DFT results

formula & space group & system & measured & method & remark & result \\
\hline
cubic Ti$_{7}$N$_{8}$ & #225 & spin-orbit: if heavy & - & linear response in r2SCAN & - & electron-phonon coupling λ 0.53 \\
trigonal Zn$_{3}$GaO$_{3}$N & #156 & - & - & HSE06 hybrid DFT & - & net moment 0.00 μB/atom \\
rhombohedral Li$_{3}$SnSb$_{3}$Te$_{6}$Se & #146 & - & - & r2SCAN meta-GGA & - & energy of formation -0.50 eV/atom \\
orthorhombic HfMnB$_{4}$(131) surface & #65 & - & - & r2SCAN meta-GGA & - & surface energy 2.35 J/m2 \\
monoclinic SrFe$_{2}$O$_{4}$ & #4 & temperature: 300 & - & HSE06 hybrid DFT & - & share of the heat-carrying phonons' scattering that is by four-phonon collisions at 300 K by the Boltzmann equation in HSE06 10.8 %; free path beyond which half of the heat is carried at 300 K by the Boltzmann equation in HSE06 27.1 nm \\
chalcopyrite BeSnP$_{2}$(102) surface & - & - & - & r2SCAN meta-GGA & - & surface energy 1.04 J/m2 \\
rhombohedral Ti$_{4}$SiC$_{3}$ & #166 & - & - & r2SCAN meta-GGA & - & volume 11.6 Å³/atom \\
rhombohedral Th$_{4}$C$_{3}$As & #166 & - & - & r2SCAN meta-GGA & - & energy of formation -0.72 eV/atom \\
ZnTa2O6 & Pbcn & - & band gap = 4.36 eV & HSE06 hybrid DFT & - & theoretical least direct gap 4.73 eV; theoretical band gap with spin-orbit coupling 4.61 eV \\
orthorhombic ZrTa$_{3}$S$_{8}$ & #51 & - & - & r2SCAN meta-GGA & - & least plasma energy over polarisations 0.67 eV; ratio of the second-greatest to the greatest of the three principal plasma energies 0.81; share of sunlight that a flat surface absorbs 71 %; plasmonic quality −ε1/ε2 at 1064 nm 0.00; reflectance at 1064 nm 26 %; contrast of the reflectance between polarisations at 1064 nm 32 points \\
monoclinic GdIr$_{3}$O$_{6}$(001) surface & #12 & - & - & r2SCAN meta-GGA & may be polar & surface energy 1.72 J/m2 \\
La3Al & Pm-3m & - & - & PBEsol with the coupling to phonons & - & Sommerfeld coefficient γ 33.50 mJ/(mol K²) \\
InVO4 & Cmcm & - & volume = 13.53 Å³/atom (diffraction) & r2SCAN+rVV10 & - & volume 13.3 Å³/atom \\
tetragonal Ca$_{3}$VO$_{4}$ & #139 & - & - & r2SCAN+U & - & density 3.83 g/cm³; energy above competing phases 52 meV/atom \\
Ca2GeO4 & Pnma & - & - & DD-RSH-CAM with spin-orbit coupling & - & theoretical excess of the least direct gap over the band gap by DD-RSH-CAM 0.05 eV \\
rhombohedral NaSbTeSe & #160 & - & - & r2SCAN+rVV10 & - & volume 28.1 Å³/atom \\
Nb3Se2 & I4/mmm & - & - & vdW-DF-cx & - & density 7.61 g/cm³; energy above competing phases 33 meV/atom; states at Fermi level 0.40 per eV per atom \\
hexagonal ThAu$_{2}$Sn(10-11) surface & #194 & - & - & r2SCAN meta-GGA & - & surface energy 1.17 J/m2 \\
orthorhombic CaTiO3 & Pnma & - & smallest direct gap = 3.5 eV (orthorhombic perovskite, Gamma-Gamma, approximate) & r2SCAN meta-GGA & - & theoretical least direct gap 2.83 eV \\
tetragonal Zn$_{2}$SiO$_{4}$ & #122 & - & Zn2SiO4 (willemite, R-3): density = 3.9 g/cm³ & r2SCAN meta-GGA & - & density 4.67 g/cm³; energy above competing phases 16 meV/atom; cohesive energy 4.96 eV/atom \\
monoclinic NbVTe$_{2}$Cl$_{6}$O$_{2}$F$_{8}$ & #6 & - & - & r2SCAN+rVV10 & - & shear modulus 13 GPa; Young's modulus 33 GPa \\
monoclinic Cu$_{2}$CdGeSe$_{2}$S$_{2}$ & #5 & - & - & r2SCAN meta-GGA & - & density 5.19 g/cm³; energy above competing phases 12 meV/atom; cohesive energy 3.43 eV/atom \\
orthorhombic Ca$_{2}$Ni & #62 & - & - & r2SCAN meta-GGA & - & bulk modulus 25 GPa \\
monoclinic SmAcBe$_{2}$O$_{5}$ & #5 & - & - & r2SCAN meta-GGA & - & energy of formation -3.32 eV/atom \\
Al1 Ga4 K1 P6 Sn1 & P3m1 & - & - & HSE06 hybrid DFT & - & theoretical least direct gap 1.35 eV; density 3.71 g/cm³; energy above competing phases 24 meV/atom \\
BaMgGe & P4/nmm & - & - & Meep, on r2SCAN & - & wire-grid extinction ratio at 365 nm 34.3 dB; wire-grid transmittance at 365 nm 66 % \\
cubic Na$_{4}$Ca(CN$_{2}$)$_{3}$ & #229 & - & - & r2SCAN meta-GGA & without LO-TO splitting & top optical phonon 2064 cm-1 \\
orthorhombic Zn$_{3}$In & #63 & - & - & r2SCAN+rVV10 & - & volume 17.3 Å³/atom \\
tetragonal VO$_{2}$ & #87 & - & VO2 (P21/c): formation enthalpy = -716.1 kJ/mol (298 K) & r2SCAN+U & - & energy of formation -2.38 eV/atom \\
trigonal Cs$_{5}$TlSc$_{2}$(BO$_{3}$)$_{4}$(0001) surface & #164 & - & - & r2SCAN meta-GGA & - & surface energy 0.22 J/m2 \\
tetragonal Zn$_{15}$Al$_{4}$O$_{20}$ & #82 & - & - & r2SCAN, from the optical spectrum & - & plasma energy of the free electrons 2.04 eV \\
rhombohedral SrAgAl$_{4}$Si$_{2}$(10-17) surface & #166 & - & - & r2SCAN meta-GGA & - & surface energy 0.99 J/m2 \\